With r²SCAN, we obtain for melilite-type Pb$_2$ZnSi$_2$O$_7$ an electronic permittivity of 3.74, a lowest optical vibration at Γ of 35 cm⁻¹ and a highest vibration at Γ, with the longitudinal shift of 1068 cm⁻¹.
Calculations on NaInS$_2$ in R-3m, No. 166 with HSE06+D3 yield an energy of formation of -1.1 eV/atom.
Calculations on SiC in R-3m, No. 166 with r²SCAN yield a volume of 11 Å³/atom. In experiments on SiC (R3m), the volume is 10.35 Å³/atom (diffraction).
With RPBE, we obtain for the (11-21) face of Fe2P-type Mn$_2$P in P-62m, No. 189 an adsorption energy of N by RPBE of -1.27 eV.
With r2SCAN+rVV10, we obtain for the (0001) face of ordered NiTe$_{1.5}$Se$_{0.5}$ in P6$_3$mc, No. 186 (NSP calculation) a surface energy of 0.3 J/m2.
Calculations on TaMo$_2$Sb in P4/nmm, No. 129 with r²SCAN yield a volume of 19 Å³/atom.
With HSE06, we obtain for CdZn$_2$Sn$_3$N$_6$ in Pc, No. 7 a calculated least direct gap of 1.15 eV and a calculated band gap with spin-orbit coupling of 1.15 eV.
With r2SCAN+rVV10, we obtain for the (01-12) face of Li$_4$Ho$_3$ScTe$_8$ in R-3m, No. 166 (against: TiO2) (remark: 4f levels left out) a semilocal ionisation energy of 4.90 eV and a semilocal electron affinity of 3.89 eV.